First-principles data

crystal	symmetry	case	functional	remark	highest phonon wavenumber at q = 0 (without LO–TO splitting) [cm^-1]	observed
Cu2AlBSe4	I-4	+3% uniaxial strain along [001], other dimensions held	PET-MAD-S 1.6 (machine-learned potential)	without LO-TO splitting	506	-
SeF6	Im-3m, #229	pressurized to 8 GPa	r2SCAN+D3(BJ)	without LO-TO splitting	780	-
In2GaP2Sb	I-4m2, #119	-	DFT (PBEsol)	without LO-TO splitting	309	-
2H delafossite AgAlO2	-	-1.5% biaxial strain parallel to (11-20)	GAM	without LO-TO splitting	754	unstrained AgAlO2 (3-layer polytype, R-3m): highest zone-centre phonon = 711 cm⁻¹ (powder, Raman)
MoBr3	R-3c, #167	-	r2SCAN meta-GGA	not the ground state; without LO-TO splitting	215	-
CN	Pnnm, #58	-1% [010] uniaxial strain	optB88-vdW	without LO-TO splitting	1309	unstrained CN (Pbca): highest zone-centre phonon = 2340 cm⁻¹ (20 K, Raman spectroscopy)
In2Ga2S5Se	C2	-3% uniaxial strain along [100]	r2SCAN meta-GGA	without LO-TO splitting	361	-
Co2Al2Ge	P-3m1, #164	-	HISS	without LO-TO splitting	390	-
CsSbCl6	R-3	+2.4% biaxial strain in the (0001) plane	r2SCAN meta-GGA	without LO-TO splitting	321	-
Lu3GaC	Pm-3m, #221	-	DFT (PBEsol)	without LO-TO splitting	391	-
Al6P3As2Sb	Pmm2, #25	-	r2SCAN meta-GGA	without LO-TO splitting	452	-
CsAgCdTe2	I-4m2	-	DFT (PBEsol)	without LO-TO splitting	141	-